We ran DFT (r2SCAN) on CsSH [Pmc2₁] and found that its cell volume per atom is 26.3 Å³ per atom.
We ran DFT (r2SCAN) on V2H [P42/mnm] and found that its cell volume per atom is 9.6 Å³ per atom.
When KTl2SbO6 [C2/m] is calculated with rev-vdW-DF2, the cell volume per atom is 18.4 Å³ per atom.
We ran DFT (r2SCAN) on EuTa₂O₆ [Pnma] and found that its cell volume per atom is 13.0 Å³ per atom. In the lab, it shows a volume of 13.12 Å³/atom (diffraction).
When IrTeCl [Pmmn] is calculated with r2SCAN+D4, the cell volume per atom is 23.6 Å³ per atom.
When MgIn₃ [Pm3̄m] is calculated with DFT (PBE), the cell volume per atom is 25.4 Å³ per atom.
We ran r2SCAN+U+rVV10 on MnI₂ [P4₂/nmc] and found that its cell volume per atom is 38.8 Å³ per atom.
When SrLa₂Si₂O₈ [R3̄m] is calculated with DFT (r2SCAN), the cell volume per atom is 12.8 Å³ per atom.